Calculated properties

crystal  space group  case  method  volume [Å³ per atom]  measured
tetragonal Sc2HfNbO  P4/mmm, #123  -  GGA-PBEsol  16.8  -
Ta2NbIr  P4/mmm  -  r2SCAN-L  17.0  -
monoclinic Sb2S2Te  C2/m, #12  -  rVV10  28.0  -
rhombohedral KMg2Cd2As3  R-3m, #166  -  r²SCAN  25.6  -
monoclinic Lu3Cu2AgO6  C2/m, #12  -  r2SCAN+rVV10  14.7  -
monoclinic Mg2S3O  P21, #4  -  BLYP  17.4  -
orthorhombic Sr2CdBi2  Cmc21, #36  -  r2SCAN0  35.4  -
hexagonal WN2  P-6m2, #187  (10-10) in-plane biaxial strain of +2.4%  r²SCAN  9.8  unstrained WN2 (R-3m): volume = 13.18 Å³/atom (diffraction)
W5Mo4  I4/mmm  -1% biaxial strain in the (100) plane  GGA-PBEsol  15.3  -
hexagonal MgScAu2Si2  P-6m2, #187  -  vdW-DF-cx  17.6  -
cubic ordered Ta0.75Nb0.25CoGe  P-43m, #215  -  r2SCAN+rVV10  15.0  -
orthorhombic ordered Sc0.6Ga0.2In0.2N  Imm2, #44  -  SevenNet-0 (machine-learned potential)  11.5  -
trigonal NbSi5C6  P3m1, #156  -  PET-OMAD-S (machine-learned potential)  11.0  -
orthorhombic TlInZnSiTe4  I222, #23  -  GGA-PBEsol  28.6  -
triclinic BeInAlTeSe3  P1, #1  -  GGA-PBEsol  25.2  -
rhombohedral KLaTe2  R-3m, #166  -  r2SCAN+D4  38.8  volume = 38.36 Å³/atom (diffraction)
V2GaC  P63/mmc  -1.5% biaxial strain in the (0001) plane  SevenNet-0 (machine-learned potential)  11.9  -
CaZnAsH  R-3m  -  PBEsol+D3(BJ)  16.7  -
tetragonal ZrNbCB  P4/mmm, #123  -  WC  12.4  -
cubic Zn2Si  Fm-3m, #225  -  HSE  17.2  -
orthorhombic CaPdGa2Sn  Fmm2, #42  -  HSE  21.2  -
trigonal LiTlZrF6  P312, #149  (0001) in-plane biaxial strain of +3%  GGA-PBEsol  17.5  -
tetragonal MgY2ScN  P4/mmm, #123  -  PET-OMAD-S (machine-learned potential)  20.7  -
trigonal NiCo2Sn2  P3m1, #156  -  r2SCAN+rVV10  15.0  -
ZnO  I4/m  -  r²SCAN  14.1  ZnO (P63mc): volume = 11.90 Å³/atom (293 K, diffraction)
tetragonal YC2  I4/mmm  +1% biaxial strain in the (001) plane  PET-OMat-S (machine-learned potential)  14.2  unstrained YC2 (I4/mmm): volume = 13.95 Å³/atom (diffraction)
trigonal HfNi2P2  P-3m1, #164  -  HSE  14.1  -
white tin (Sn)  -  -  r2SCAN+D3(BJ)-ATM  27.1  volume = 27.06 Å³/atom (298 K, diffraction)
GeO2  P21/c  -  MACE-MPA-0 (machine-learned potential)  16.6  GeO2 (P42/mnm): volume = 9.22 Å³/atom (diffraction)
NaSnN  P63mc  -  r2SCAN+D3(BJ)  17.0  volume = 17.44 Å³/atom (220 K, diffraction)
Ge3Si  R3m  -  PET-OMAD-S (machine-learned potential)  22.0  -
orthorhombic NiAuIn  Imma, #74  uniaxial strain ∥ [010]: +1%  BLYP  20.4  -